Calculated properties

With DD-RSH-CAM with spin-orbit coupling, we obtain for K3Ta2AsSe11 [Cc] (using the r2SCAN-rVV10 relaxed structure) a calculated energy gap of 2.26 eV.
With PBEsol, we obtain for Ba2GdInTe5 [Cmc21] a length of lattice vector a of 4.529 Å and a b lattice parameter of 20.036 Å. When it is measured, a = 4.501 Å (153 K, X-ray diffraction, on the paper's own axes).